Calculated properties

r²SCAN predicts that CoNiS4 (space group P2_1/c, No. 14) has a compression modulus of 103 GPa.

GGA-PBEsol gives FeB-type TiSi a rigidity modulus of 105 GPa and a Young's modulus E of 258 GPa. Experiment gives TiSi (Pnma) a Young's modulus of 264 GPa (polycrystal, nanoindentation at 50 mN).

r²SCAN predicts that the (131) surface of ZrTi5C6 (space group C2/m) has a surface energy per unit area of 1.7 J/m².

r2SCAN+rVV10 predicts that Al2FeNiS5 (space group P6_3mc, No. 186) has a ρ_calc of 3.31 g/cm3, a ΔE vs. competing phases of 44 meV per atom, a cohesive energy of 4.52 eV atom⁻¹ and a DOS at the Fermi level of 0.17 per eV per atom.

r2SCAN+U gives Ru2Ti2Cu3O12 (space group Pn-3, No. 201) a calculated Eg of 0.3 eV.

r²SCAN predicts that the (021) facet of Rh2Y3Sb3 (space group Cmcm, No. 63) has a surface energy per unit area of 1.0 J/m².

GGA-PBEsol predicts that Mn8Pr4GeSi3C4 (space group Pm, No. 6) has a ρ_calc of 7.10 g/cm3, a ΔE vs. competing phases of 51 meV per atom and a DOS at the Fermi level of 0.67 per eV per atom.

r²SCAN predicts that AlMnB4 (space group P6/mmm, No. 191) has an E_form of -0.2 eV atom⁻¹.